Calculated properties

[PBE] EuGeK2Se5 (space group P21/c) (remark: it relaxed far from the starting structure): atomic volume = 30.1 Å³/atom [lab value: volume 29.22 Å³/atom (167 K, diffraction)]
[r2SCAN+rVV10] K2CuNbS4 (space group Fddd): atomic volume = 25.6 Å³/atom [lab value: volume 26.50 Å³/atom (diffraction)]
[MS2] monticellite (CaMgSiO4) (space group Pnma): atomic volume = 12.1 Å³/atom [lab value: volume 12.24 Å³/atom (diffraction)]
[HSE06] Mg3N4SiSr (space group I41/a): atomic volume = 12.4 Å³/atom [lab value: volume 12.40 Å³/atom (293 K, diffraction)]
[revPBE+D3] AsGa: atomic volume = 22.5 Å³/atom [lab value: volume 22.59 Å³/atom (diffraction)]
[AM05] perovskite GeO3Sr: atomic volume = 11.0 Å³/atom [lab value: GeO3Sr (C2/c): volume 15.91 Å³/atom (293 K, diffraction)]
[RPBE] MnO4Pb2 (space group P-421c): atomic volume = 16.7 Å³/atom [lab value: volume 14.98 Å³/atom (diffraction)]
[PBE0] B2 RuGa (space group Pm-3m): atomic volume = 13.4 Å³/atom [lab value: volume 13.64 Å³/atom (diffraction)]
[HSEsol] CaOSZn (space group P63mc): atomic volume = 16.9 Å³/atom
[PBE] Cl3V (space group R-3): atomic volume = 28.3 Å³/atom [lab value: volume 22.62 Å³/atom (diffraction)]
[AM05] F6GdK3 (space group P21/c): atomic volume = 19.5 Å³/atom
[vdW-DF-cx] zero-dimensional perovskite Cs4PbBr6 (space group R-3c): atomic volume = 41.8 Å³/atom [lab value: volume 42.74 Å³/atom (293 K, diffraction)]
[PET-OMat (a learned potential that was trained on PBE), at its own relaxed structure and not DFT's] beta-UO3 (space group P21) (remark: in space group P2_1/m): atomic volume = 15.9 Å³/atom [lab value: UO3 (Pm-3m): volume 18.06 Å³/atom (diffraction)]
[PBE+D3] zinc-blende HgSe (space group F-43m): atomic volume = 29.4 Å³/atom [lab value: volume 28.07 Å³/atom (diffraction)]
[vdW-DF2] RbAuI3 (space group C2/m): atomic volume = 45.8 Å³/atom [lab value: volume 40.85 Å³/atom (295 K, diffraction)]
[r2SCAN] Zn3In2S6 (space group P3m1): atomic volume = 21.6 Å³/atom [lab value: volume 22.29 Å³/atom (diffraction)]
[vdW-DF3-opt2] α-B3BiO6: atomic volume = 11.1 Å³/atom [lab value: volume 11.13 Å³/atom (diffraction)]
[vdW-DF-cx] B6Ba2H4O13 (space group P21): atomic volume = 9.8 Å³/atom [lab value: volume 9.86 Å³/atom (296 K, diffraction)]
[RPBE] AlSc2 (space group P63/mmc): atomic volume = 22.0 Å³/atom
[PET-MAD (a learned potential that was trained on r2SCAN), at its own relaxed structure and not DFT's] BeBr2 (space group Ibam): atomic volume = 28.5 Å³/atom [lab value: volume 26.77 Å³/atom (diffraction)]
[r2SCAN0] TiRh (space group P4/mmm): atomic volume = 14.5 Å³/atom [lab value: volume 14.95 Å³/atom (diffraction)]
[r2SCANh] N6Sr (space group Fddd): atomic volume = 14.9 Å³/atom
[vdW-DF-cx] cubic Laves phase Ir2La: atomic volume = 18.7 Å³/atom [lab value: volume 18.92 Å³/atom (diffraction)]
[revPBE] tetragonal AuCsI3 perovskite (space group I4/mmm): atomic volume = 51.7 Å³/atom [lab value: volume 41.49 Å³/atom (297 K, diffraction)]
[r2SCAN] L12 FePd3: atomic volume = 14.4 Å³/atom
[BEEF-vdW] GaTi2 (space group P63/mmc): atomic volume = 16.2 Å³/atom [lab value: volume 16.15 Å³/atom (diffraction)]
[r2SCAN+rVV10] beta-FeNaO2: atomic volume = 13.3 Å³/atom [lab value: volume 13.60 Å³/atom (diffraction)]
[SCAN] defect chalcopyrite HgIn2Se4: atomic volume = 29.0 Å³/atom [lab value: volume 28.00 Å³/atom (diffraction)]
[r2SCAN+D4] fluorite-type H2Pr: atomic volume = 14.2 Å³/atom [lab value: volume 13.99 Å³/atom (diffraction)]
[AM05] Pb2VO2(SeO3)2Cl (space group P21): atomic volume = 16.2 Å³/atom [lab value: volume 15.75 Å³/atom (293 K, diffraction)]
[LDA] half-Heusler LiPZn: atomic volume = 14.6 Å³/atom [lab value: volume 16.08 Å³/atom (diffraction)]
[LAK] PbBiO2Cl (space group Cmcm): atomic volume = 20.8 Å³/atom [lab value: volume 19.49 Å³/atom (diffraction)]